formula	symmetry	system	functional	remark	result	measured
Sr6C32F7	R3, no. 146	-	r²SCAN	-	bulk modulus K 86 GPa	-
Sr11Sb4Te5	Cc, no. 9	neutral vacancy on the Te sublattice	r2SCAN+rVV10	-	net magnetic moment of the vacancy supercell relative to the pristine supercell 0.00 Bohr magnetons	-
Mn8Si3Sb3	Fmm2, no. 42	-	r²SCAN	-	site magnetic moment (max.) 3.48 Bohr magnetons; magnetization 0.00 T; magnitude of the spin polarization at the Fermi level 0.00 %; energy advantage of parallel spin alignment over the best alternative arrangement -9 meV per magnetic atom	-
BeCN2	Pnma, no. 62	-	HSE	-	calculated band gap 3.88 eV	-
La4PdGa12	Im-3m	(321) surface	r²SCAN	-	surface energy σ 0.97 J/m^2	-
Y3Si	Pnma, no. 62	-	r²SCAN	the magnetic order is undecided	site magnetic moment (max.) 0.16 Bohr magnetons; magnetization 0.11 T; magnitude of the spin polarization at the Fermi level 19 %; energy advantage of parallel spin alignment over the best alternative arrangement 1 meV per magnetic atom	-
BaCoSi	P4/nmm	-	r²SCAN	-	G 17 GPa; modulus of elasticity 43 GPa	-
AlPS	Pnma, no. 62	-	r²SCAN	-	ρ_calc 2.32 g/cc; E_compound − E_competing phases 118 meV atom⁻¹; atomisation energy per atom 4.05 eV per atom	-
RuTc2V2Ti	Cmmm, no. 65	-	r²SCAN	-	volume 13.9 Å³ per atom	-
TaSc3C2	R-3m, no. 166	-	r²SCAN	-	net magnetic moment μ 0.00 μ_B/atom	-
NbY3N4	Cmmm, no. 65	-	r²SCAN	-	ρ_calc 6.48 g/cc; E_compound − E_competing phases 72 meV atom⁻¹; atomisation energy per atom 6.48 eV per atom; density of states at the Fermi energy 0.23 per eV per atom	-
BiLiF6	P-3, no. 147	-	HSE06+D3	-	volume 13.0 Å³ per atom	BiLiF6 (R-3): volume 13.55 Å³/atom (diffraction)